First-principles data

an independent-particle absorption spectrum (r2SCAN+rVV10, shifted to G0W0's gap) gives Ga$_{2}$GeTe (space group I$\bar{4}$2d, tetragonal) (gap: G0W0, wavelength: 248, thickness: 500) a theoretical height of the onset of absorption above the band gap of 0.10 eV, a refractive index at 248 nm of 2.32 and a birefringence at 248 nm of 0.178. r2SCAN+rVV10 gives a (010) slab of CsErCdTe$_{3}$ (space group Cmcm, orthorhombic) (remark: 4f levels left out) an ionization potential of 2.80 eV. DFT-HSE06 gives CaGd$_{2}$O$_{4}$ (space group Pnma, orthorhombic) a theoretical least direct gap of 5.00 eV and a theoretical band gap with spin-orbit coupling of 4.95 eV. r2SCAN+U gives MgVO$_{3}$ (space group Cmcm, orthorhombic) a mean linear thermal expansion at 300 K in the full quasi-harmonic approximation by r2SCAN+U of 1.7 10⁻⁶/K and a share of the positive part of the expansion at 300 K that modes with a negative Grüneisen parameter cancel, by r2SCAN+U of 67 %. DFT-r2SCAN gives a (001) slab of RePd (space group P4/mmm, tetragonal) a surface energy of 2.21 J/m². DFT-HSE06 gives Ba$_{2}$HfTiO$_{6}$ (space group Fm$\bar{3}$m, cubic) a theoretical band gap of 3.99 eV. When BaHf0.5Ti0.5O3 (alloy, amorphous) is measured, the optical gap is 4.6 eV (film, direct allowed transition fit, spectroscopic ellipsometry). r2SCAN+U gives Cu$_{6}$MoO$_{8}$ (space group R$\bar{3}$, rhombohedral) a largest atomic moment of 1.29 μB, a magnetisation of 0.00 T and a lead of parallel spins over the best other order of -50 meV per magnetic atom. DFT-r2SCAN gives MgSn$_{2}$O$_{5}$ (space group Cmcm, orthorhombic) a lattice thermal conductivity in its best direction at 300 K by the Boltzmann equation in r2SCAN of 11.86 W/(m K). isotropic Eliashberg theory in r2SCAN gives Ti$_{2}$Mo$_{2}$C$_{3}$ (space group C2/m, monoclinic) a superconducting temperature by isotropic Eliashberg theory of 0.2 K. r2SCAN+rVV10, from the Fermi surface gives Nb$_{2}$CAs MAX phase a mean plasma frequency of 5.19 eV. DFT-HSE06 gives Tl2Hg3Te4 (space group C2/c) a complexity factor of the electrons in HSE06 of 1, an electron mass in HSE06, in the lightest direction of 0.15 mₑ, an electron mass in HSE06, in the heaviest direction of 0.23 mₑ, a least vertical distance from the electrons' band to the next, near its edge, in HSE06 of 0.35 eV, an assured complexity factor of the electrons in HSE06 of 0.9 and an assured density-of-states mass of the electrons in HSE06 of 0.14 mₑ. DFT-HSE06 gives Ba$_{2}$Cu$_{2}$ZrS$_{5}$ (space group C2/m, monoclinic) a theoretical band gap of 1.06 eV. DFT-HSE06 gives BaAlSi$_{5}$O$_{2}$N$_{7}$ (space group P1, triclinic) a static dielectric constant of 13.1. DFT-HSE06 predicts that cadmium phosphorus triselenide (Cd$_{2}$P$_{2}$Se$_{6}$) (space group R$\bar{3}$, rhombohedral) has a theoretical band gap of 2.14 eV. Experiment gives it a band gap of 2.29 eV. DFT-r2SCAN gives Sc$_{4}$AsSe$_{3}$ (space group I4/mmm, tetragonal) a volume of 20.4 Å³ per atom. DFT-r2SCAN predicts that Y$_{2}$RuGa$_{4}$Si$_{2}$ (space group I4/mmm, tetragonal) has a plasma energy in r2SCAN of 3.97 eV, a resistivity at 300 K of a square wire 8 nm wide in r2SCAN of 51.4 μΩ cm, a phonon-limited resistivity at 77 K by Ziman's formula in r2SCAN of 6.84 μΩ cm, a Drude lifetime of the electrons at 300 K in r2SCAN of 7.3 fs, a rise of the phonon-limited resistivity with temperature at 300 K of 0.362 % per K and a ratio of the highest to the lowest resistivity by direction in r2SCAN of 1.82.